First-principles data

## AlNOZn (Pca21), (100) surface plane, 8.2 Å thick
OFR2 results
remark: doubtful: it includes the strain energy of another functional's geometry
surface formation energy: 1.7 J m-2

## Cr6Ge6Sc (P6/mmm), (10-11) surface plane, 7.6 Å thick
r2SCAN+rVV10 results
remark: doubtful
spin polarization near the Fermi level: -3.53 %
largest single-site spin moment (m_max): 3.047 μB

## C2LiO2 (C2/m), substitutional P impurity at the C site (site 2 of 2), site fraction 1/20
HSE06 hybrid DFT results
substitution energy E_sub: 0.9 eV

## Zn4Al3 (P63/m), neutral Al-on-Zn antisite (next to 3 Al and 9 Zn), 28-atom cell
HISS results
electronic density of states near the Fermi level (within about 0.4 eV): 0.310 states/eV per atom

## C4NbTa2V (R-3m)
HSE06 hybrid DFT results
electronic density of states near the Fermi level (within about 0.4 eV): 0.303 states/eV per atom

## P3RbZn4 (R-3m), neutral missing P atom (4-fold site), relative to the pure elements, supercell of 32 atoms
r2SCAN+D3(BJ) results
remark: doubtful: it includes the strain energy of another functional's geometry
defect formation energy: 2.4 eV

## Ag5IrSc6 (Cmmm)
r2SCAN meta-GGA results
cell length a: 4.780 Å
b lattice parameter: 14.40 Å
c-axis lattice parameter: 6.733 Å
density: 7.177 g/cm3
mean nearest-neighbour (NN) spacing: 2.862 Å
shortest interatomic distance: 2.807 Å

## Al2Ga3N6Sc (R3), substitutional O impurity at the N site (site 2 of 4), site fraction 1/24
r2SCAN+rVV10 results
computed width of the largest electronic gap close to E_F: 2.848 eV
computed occupied-unoccupied gap: 0.000 eV

## monoclinic zirconium(IV) oxide, substitutional Rh impurity at the Zr site, site fraction 1/8
HSE06 hybrid DFT results
remark: doubtful
computed width of the largest electronic gap close to E_F: 1.929 eV
experiment: undoped ZrO2 (P21/c): band gap = 5.5 eV

## molybdenum diphosphide (MoP2) (Cmc21), substitutional Ni impurity at the Mo site, site fraction 1/12
r2SCAN meta-GGA results
cell length a: 3.129 Å
b lattice parameter: 11.26 Å
c-axis lattice parameter: 5.013 Å
mean dopant–neighbour distance over the 7 closest atoms: 2.484 Å
ΔV/V (per-atom volumes): -0.301 %

## Bi2Ge2Se5 (P-3m1), two-dimensional crystal, 1-layer
GW (G0W0 from r2SCAN) results
computed smallest direct gap: 1.055 eV

## elemental iodine (I) (Cmcm), Te on a lattice site (site 2 of 2), site fraction 1/32
r2SCAN+D3(BJ) results
cell length a: 7.238 Å
b lattice parameter: 5.030 Å
c-axis lattice parameter: 9.413 Å
mean dopant–neighbour distance over the 2 closest atoms: 2.736 Å
ΔV/V (per-atom volumes): 0.003 %

## BaLa2PdO5 (P4/mbm), Cl substituting for O (6-fold site), 1 in 20
r2SCAN meta-GGA results
cell spin magnetic moment: 1 μB
largest single-site spin moment (m_max): 0.635 μB

## scheelite-type ScVO4 (I41/a), Na substituting for Sc, 1 in 4
r2SCAN meta-GGA results
cell spin magnetic moment: 2 μB
largest single-site spin moment (m_max): 0.503 μB

## INaNiO6 (P312), (11-20) surface plane, 9.9 Å thick
HSE06 hybrid DFT results
computed VBM–CBM gap: 2.6 eV

## titanium(IV) oxide (TiO2) (Pnma), (001) surface plane, 18.1 Å thick
MACE-MPA-0 (machine-learned potential) results
remark: doubtful
surface formation energy: 0.8 J m-2
experiment: TiO2 (rutile, P42/mnm): mean surface energy = 2.2 J/m² (surface enthalpy)

## FeGa3Ge2La3 (P-62m), (10-10) surface plane, 6.2 Å thick
PET-OMat-S (machine-learned potential) results
surface formation energy: 0.8 J m-2

## AgF6K (R-3m), (11-20) surface plane, 3.8 Å thick
mBEEF results
remark: doubtful: it includes the strain energy of another functional's geometry
surface formation energy: 0.2 J m-2

## Ca4Bi4O8IBr3 (Cm)
GGA-PBEsol results
average bond length from I to its 22 closest atoms: 3.726 Å
average bond length from Br to its 22 closest atoms: 3.725 Å

## AgF6Na (R-3), neutral missing Na atom, 32-atom host supercell
GGA-PBEsol results
cell spin magnetic moment: 1 μB
largest single-site spin moment (m_max): 0.075 μB

## Ir4Mg2Si4Sr (I-42m)
GGA-PBEsol results
cell length a: 6.973 Å
c-axis lattice parameter: 8.026 Å

## PdV (P4/nmm), (001) surface plane, 17.8 Å thick
GGA-PBEsol results
computed VBM–CBM gap: 0.0 eV

## CsS3Sn (P-1), (110) surface plane, 7.2 Å thick
HSE06 hybrid DFT results
E_vac − E_VBM: 5.7 eV

## In2Ga2P3As (Cm), (010) surface, 10.1 Å film
HSE06 hybrid DFT results
EA: 3.6 eV